compound, symmetry, system, method, remark, result, measured
AlZnCuTi, Pmmm, -, PET-OMAD-S (machine-learned potential), -, ΔHf -0.26 eV/atom, -
Al2Pt3La, P6/mmm, +4.5% shear strain between [0001] and [11-20], GGA-PBEsol, -, DOS within ~0.2 eV of EF 0.327 states/eV per atom; total energy per atom referenced to zero strain 7.915 meV atom⁻¹; shear stress 3.163 GPa, -
LaLuY2O6, Pm, -1% uniaxial strain along [100], GGA-PBEsol, -, calculated band gap 3.94 eV, -
Ni2ZrSi2, I4/mmm, -2.25% biaxial strain in the (110) plane, r2SCAN+rVV10, -, DOS within ~0.2 eV of EF 0.531 states/eV per atom; total energy per atom referenced to zero strain 14.84 meV atom⁻¹; mean in-plane stress σ∥ (positive = tensile) -7.890 GPa, -
AlY2Si2, Immm, -1% biaxial strain in the (001) plane, LDA (VWN), -, calculated band gap 0.00 eV, -
Mg2Zn3Se4Te, Imm2, at 8 GPa, HSE, -, calculated band gap 2.64 eV, -
Nb3TiC2Sn2, P3m1, -, r²SCAN, "doubtful: the average over energy may be far from the value at the Fermi level itself, and can even change the other way", DOS within ~0.2 eV of EF 0.459 states/eV per atom, -
ordered SrSe0.8Te0.2, I4/m, -, GGA-PBEsol, -, static relative permittivity 11.9, -
IrPdGe, P-62m, -, PBEsol+SOC, doubtful: it includes the strain energy of another functional's geometry, ΔHf -0.26 eV/atom, -
Au2Co2Mo, P-3m1, -, SevenNet-l3i5 (machine-learned potential), -, minimum optical phonon frequency ω_min at the Γ point (imaginary modes negative) -65.58 cm^-1, -
SrRu2O6, P-31m, -, GGA-PBEsol, -, ΔHf -1.55 eV/atom, -
Ge4Sn2S4TeSe, Cm, -, r²SCAN, doubtful: it relaxed to a cell whose proportions differ from the given one's by over 8%, bulk elastic modulus 27 GPa, -
Ga4CdZnO8, F-43m, -, GFN1-xTB (tight binding), -, shear modulus (VRH average) 30.24 GPa; polycrystalline Young's modulus (Hill) 81.27 GPa; maximum phonon frequency at Γ (simulation cell) 530.3 cm^-1; ZnGa2O4–CdGa2O4 mixing energy (Fd-3m endmembers as reference) -22.81 meV atom⁻¹; Hill-averaged Poisson ratio 0.344; aggregate compressional wave velocity VP 4.667 km s⁻¹, -
KRbTe, F-43m, -, WC, doubtful, hole conductivity effective mass (directional harmonic mean) 2.432 m_0, -
Al3PAsSb, Cm, +6.75% shear strain between [010] and [001], r²SCAN, -, calculated band gap 0.73 eV, -
Ca3Sr3GeS8, R-3m, -, GGA-PBEsol, -, hole conductivity effective mass (directional harmonic mean) 0.531 m_0; shear modulus (VRH average) 32.27 GPa; polycrystalline Young's modulus (Hill) 80.27 GPa; C11 90.80 GPa; C12 29.15 GPa, -
AlCuNiIr, F-43m, on the lattice of IrPtCuAl, WC, -, net spin moment 0.00 μ_B/atom, -
CuAu-type InCuS2, -, -, HSE, -, calculated band gap 1.21 eV, "InCuS2 (I-42d): band gap 1.56 eV (powder, optical transmission)"
Au3RhV4, I4/mmm, -, GGA-PBEsol, -, minimum optical phonon frequency ω_min at the Γ point (imaginary modes negative) 64.67 cm^-1, -
SnHfO4, I-4m2, -0.8% biaxial strain in the (110) plane, LDA, -, "calculated direct gap Eg,dir 3.370 eV", -
Nb2W2GeSi7, P4mm, -, PET-MAD-S 1.6 (machine-learned potential), -, bulk elastic modulus 175 GPa, -
HgCdSeTe, R3m, +1% biaxial strain in the (0001) plane, HSE12, -, "calculated direct gap Eg,dir 0.460 eV; total energy per atom referenced to zero strain 1.624 meV atom⁻¹; mean in-plane stress σ∥ (positive = tensile) 0.807 GPa", -
rhombohedral TiBaO3, -, +1.5% uniaxial strain along [11-20], DD-PBE0, -, calculated band gap 3.68 eV, "unstrained TiBaO3 (phase not stated): band gap 3.41 eV (polycrystal, thermal gap extrapolated to 0 K from high-temperature redox enthalpies, high-temperature equilibrium conductivity)"
ordered AlP0.2Sb0.8, I-4, -, r²SCAN, -, "calculated direct gap Eg,dir 1.852 eV", -
NbSc2Si2, P4/mbm, -, MS-PBEl, -, average volume per atom 18.2 Å³/atom, -
Al5N2P3, R3m, on the lattice of Al5N2As3, GGA-PBEsol, without LO-TO splitting, highest-frequency Γ mode without LO–TO splitting 639 cm^-1, -
ordered In0.5Al0.5Sb, P-4m2, -, TPSSh, -, "calculated direct gap Eg,dir 1.160 eV", -
ordered In0.5Ga0.5P, Pmc2_1, -, r2SCAN+D3(BJ), doubtful: it includes the strain energy of another functional's geometry, ΔHf -0.42 eV/atom, -
ZnHg3S3Te, Pm, -, SevenNet-0 (machine-learned potential), -, bulk elastic modulus 45 GPa, -
MgH2CdO2Cl2, P3m1, -, rev-vdW-DF2, -, ΔHf -1.56 eV/atom, -
ordered Sr0.5Ba0.5O, I4_1/amd, -, r²SCAN, -, average volume per atom 19.3 Å³/atom, -
NiTaB, Cmcm, -, optB88-vdW, -, ΔHf -0.59 eV/atom, -